Calculated properties

Ta2Ag9Ni [I4/mmm], I4/mmm order with 67% unlike pairs / EV93 (remark: doubtful: a missing or small moment may come from starting with too little spin, or none) / density of states within about 0.4 eV of the Fermi level: 1.166 states/eV per atom / largest spin moment on one atom: 0.031 μB
C6H18B3Cl6N3Pb3 [R3c] / rVV10 / shear modulus (Hill average): 6.61 GPa / Young's modulus (Hill average): 17.23 GPa / elastic constant C11: 30.21 GPa / elastic constant C12: 9.92 GPa / elastic constant C13: 9.20 GPa
W3Au [Pm-3n] / HISS / calculated band gap: 0.0 eV
ScPo [P6_3/mmc] / DFT-r2SCAN / volume: 28 Å³ per atom; vs expt.: volume = 26.50 Å³/atom (diffraction)
Ti4IrNi3 [R-3m] / SOGGA / formation energy: -0.5 eV per atom
HfNb2P [Cmcm] / DFT-r2SCAN / calculated band gap: 0.0 eV
Mn6NiBi2 [P-62m], (10-10) in-plane biaxial strain of -1% / HSE03 (remark: doubtful) / magnetic moment: 0.0 μB per atom
NiPdCu4Zn6 [I4/mmm] / DFT-r2SCAN / density of states within about 0.4 eV of the Fermi level: 0.313 states/eV per atom
CO2 [Cmce], at 0.5 GPa / rVV10 / bulk modulus: 14 GPa; vs expt.: CO2 (Pa-3) at ambient pressure: bulk modulus = 8 GPa (from measured speeds of sound)
BiSbS4 [P1], 50% unlike-species pairs, P1 ordering / PET-OMAD-S+D3(BJ) (machine-learned potential) / volume: 21 Å³ per atom
H6VO3F3 [R3m] / DFT-PBEsol (remark: doubtful) / lattice constant a: 7.074 Å / lattice constant c: 8.460 Å
CsBiCl6 [R-3m] / DFT-HSE06 / calculated smallest direct gap: 1.995 eV